DFT results

Formula & Space group & Case & Theory & Remark & Result & experimental value \\
\hline
NbPt2Si3 & Pmc21 & - & r2SCAN & - & volume 15.3 Å³/atom & - \\
Br$_{2}$FLi & P4/mmm, No. 123 & - & PBEsol & - & calculated band gap 0.00 eV & - \\
CO$_{2}$ & P6$_{2}$22, No. 180 & - & AM05 & - & volume 8.1 Å³/atom & CO2 (Pa-3): volume 14.82 Å³/atom (150 K, diffraction) \\
AlNiS$_{7}$Y$_{3}$ & P6$_{3}$, No. 173 & - & PBE & not the ground state; doubtful & magnetic moment 0.00 μB/atom & - \\
CdI2-type Br$_{2}$Fe & - & -2% strain applied along the [11$\bar{2}$0] axis & rev-vdW-DF2 & - & volume 24.0 Å³/atom & unstrained Br2Fe (P-3m1): volume 25.63 Å³/atom (293 K, diffraction) \\
Ge2Sc4Se3Te5 & R3m & - & rev-vdW-DF2 & - & volume 28.1 Å³/atom & - \\
TaVO4 & P-421m & spins ferromagnetic & PBEsol & - & volume 10.8 Å³/atom & - \\
orthorhombic Ba1 Ca1 O6 Sn2 & Amm2 & - & revPBE & - & calculated band gap 0.90 eV & - \\
Hg$_{3}$S$_{2}$Se & P$\bar{3}$m1, No. 164 & - & PBE & - & density of states within about 0.2 eV of the Fermi level 0.404 states/eV per atom & - \\
S$_{2}$Zr & - & nanosheet, uniaxial strain ε$_{xx}$ = +1.5%, x ∥ shortest lattice vector & LDA & - & electron affinity 5.51 eV & - \\
defect chalcopyrite CdGa$_{2}$Se$_{4}$ & - & - & GLLB-SC & - & hole mass (harmonic mean over directions) 0.391 m_e & - \\
Al2B3N3P2 & Cm & - & r2SCAN & - & lattice constant a 9.783 Å; lattice constant b 3.068 Å; lattice constant c 7.538 Å; density 3.131 g/cm³; mean distance to the nearest neighbour 1.714 Å; β of the conventional cell 116.8 ° & - \\
S$_{3}$W & P4/nmm, No. 129 & - & PET-MAD-S 1.6 (machine-learned potential) & - & shear modulus (Hill average) 23.57 GPa; Young's modulus (Hill average) 59.96 GPa; elastic constant C11 136.4 GPa; elastic constant C12 85.33 GPa; elastic constant C13 16.21 GPa; elastic constant C33 29.65 GPa & - \\
Ga$_{4}$N$_{3}$Sb & Amm2, No. 38 & - & GFN1-xTB (tight binding) & - & lowest optical phonon at the zone centre (negative if imaginary) 38.97 cm⁻¹ & - \\
HfZrNi2Al2 & Amm2 & - & PET-OMat-S (machine-learned potential) & - & formation energy -0.65 eV/atom & - \\
SnSb & P4/mmm & - & PET-OMAD-S (machine-learned potential) & - & volume 28.3 Å³/atom & SnSb (Fm-3m): volume 28.79 Å³/atom (diffraction) \\
Co$_{6}$NiPt & P$\bar{6}$m2, No. 187 & - & EAM (force field) & - & shear modulus (Hill average) 65.75 GPa; Young's modulus (Hill average) 177.5 GPa; elastic constant C11 268.9 GPa; elastic constant C12 165.1 GPa; elastic constant C13 136.7 GPa; elastic constant C33 360.9 GPa & - \\
TaNbP2 & Imm2 & +1% uniaxial strain along [010], other dimensions held & PBEsol & without LO-TO splitting & highest zone-center phonon 397 cm-1 & - \\
HfTi3O8 & Cm & -2.4% biaxial strain in the (001) plane & GFN1-xTB (tight binding) & - & volume 10.9 Å³/atom & - \\
Sc2GaAlO6 & Cm & on the lattice of In2GaAlO6 & r2SCAN & - & electron effective mass 0.58 m_e & - \\
Al$_{2}$C$_{6}$Ta$_{7}$Ti & P3m1, No. 156 & - & r²SCAN+rVV10 & - & density of states within about 0.4 eV of the Fermi level 0.244 states/eV per atom & - \\
Ge$_{4}$S$_{3}$Sn$_{4}$Te$_{9}$ & P1, No. 1 & -1.5% strain applied along the [100] axis & GLLB-SC & - & calculated smallest direct gap 0.739 eV & - \\
H$_{4}$Zr & Cmcm, No. 63 & - & LDA & - & formation energy -0.36 eV/atom & - \\
Al$_{3}$AsPSb & Imm2, No. 44 & - & r²SCAN+rVV10 & - & calculated smallest direct gap 1.474 eV & - \\